{"compound": "Mn₂N (manganese nitride)", "space_group": "P4₂/mnm, no. 136", "method": "HSE06", "net moment [μB per atom]": 2.30}
{"compound": "FePt₄PdAs (iron platinum palladium arsenide)", "space_group": "P4/mmm, no. 123", "system": "on the lattice of FePt4PdP", "method": "N12", "net moment [μB per atom]": 0.00}
{"compound": "CoNi₇B₄ (cobalt nickel boride)", "space_group": "Amm2, no. 38", "system": "+2% uniaxial strain along [001], other dimensions held", "method": "SOGGA", "net moment [μB per atom]": 0.06}
{"compound": "VTe2", "space_group": "P-3m1", "method": "AM05+SOC", "net moment [μB per atom]": 0.35}
{"compound": "BaMoSe₃ (barium molybdenum selenide)", "space_group": "P6₃/mmc, no. 194", "system": "at 2 GPa", "method": "MS1", "net moment [μB per atom]": 0.28}
{"compound": "Co₂AgNi₂Al₅ intermetallic", "space_group": "Amm2, no. 38", "method": "PBEsol", "net moment [μB per atom]": 0.06}
{"compound": "MnC₁₈N₅H₁₆O₄", "space_group": "P-1, no. 2", "method": "r2SCAN+SOC", "net moment [μB per atom]": 0.09}
{"compound": "RbCuMnTe₂ (rubidium copper manganese telluride)", "space_group": "I-4m2, no. 119", "system": "+2.4% uniaxial strain along [001]", "method": "mBJ", "net moment [μB per atom]": 1.00}
{"compound": "Na2CoNiO4", "space_group": "C2/m", "system": "+5.4% shear strain between [100] and [010]", "method": "PBEsol", "net moment [μB per atom]": 0.12}
{"compound": "FeCo₃Zn₄ intermetallic", "space_group": "P4/mmm, no. 123", "system": "-3% biaxial strain in the (001) plane", "method": "PBEsol", "net moment [μB per atom]": 0.73}
{"compound": "FeNi intermetallic", "space_group": "Pm-3m, no. 221", "method": "PBEsol", "net moment [μB per atom]": 1.73, "measured": "FeNi (alloy, Fm-3m): saturation moment per atom 1.64 μB (magnetic induction)"}
{"compound": "LaMnIn₅ intermetallic", "space_group": "P4/mmm, no. 123", "method": "WC", "net moment [μB per atom]": 0.38}
{"compound": "VSe (vanadium selenide)", "space_group": "P6₃/mmc, no. 194", "system": "-1% biaxial strain in the (0001) plane", "method": "HSE06", "remark": "not the ground state", "net moment [μB per atom]": 1.50}
{"compound": "Cr₄MgGa intermetallic", "space_group": "P4/nmm, no. 129", "system": "on the lattice of Cr4AlGa", "method": "PBEsol", "remark": "doubtful", "net moment [μB per atom]": 0.01}
{"compound": "CrTe₂ (chromium telluride)", "space_group": "C2/m, no. 12", "system": "spins parallel", "method": "WC", "net moment [μB per atom]": 0.81, "measured": "CrTe2 (P-3m1): saturation moment per atom 0.5667 μB"}
{"compound": "Cr₃Fe intermetallic", "space_group": "Cmcm, no. 63", "system": "-2.4% biaxial strain in the (001) plane", "method": "MVS", "remark": "doubtful", "net moment [μB per atom]": 0.67}
{"compound": "MnTeS₂", "space_group": "R-3m, no. 166", "system": "-2% biaxial strain in the (0001) plane", "method": "r²SCAN", "net moment [μB per atom]": 1.06}
{"compound": "FeSi (iron silicide)", "space_group": "P6₃/mmc, no. 194", "system": "started as wurtzite", "method": "HSE06", "net moment [μB per atom]": 1.13, "measured": "FeSi (phase not stated): saturation moment per atom 0.1 μB (5 K, disordered alloy, per Fe atom, magnetisation measurements)"}
{"compound": "CoRh₂Se₄ (cobalt rhodium selenide)", "space_group": "C2/m, no. 12", "system": "+1.8% shear strain between [001] and [010]", "method": "BEEF-vdW", "net moment [μB per atom]": 0.12}
{"compound": "Fe₇Co₂Al₃ intermetallic", "space_group": "C2/m, no. 12", "method": "PBEsol", "net moment [μB per atom]": 1.31}
{"compound": "Ru₂FeAl intermetallic", "space_group": "Fm-3m, no. 225", "system": "+1.6% biaxial strain in the (110) plane", "method": "HISS", "remark": "not the ground state", "net moment [μB per atom]": 1.12}
{"compound": "LaMnSbO₆", "space_group": "P312, no. 149", "system": "at 9 GPa", "method": "PBEsol+U", "net moment [μB per atom]": 0.33}
{"compound": "BaEu₂Cu₆Al₃ intermetallic", "space_group": "C2/m, no. 12", "system": "+2.4% biaxial strain in the (010) plane", "method": "HSE12s", "net moment [μB per atom]": 1.27}
{"compound": "Ho₂CN₂O₂", "space_group": "P-3m1, no. 164", "system": "at 20 GPa", "method": "PBEsol", "net moment [μB per atom]": 1.14}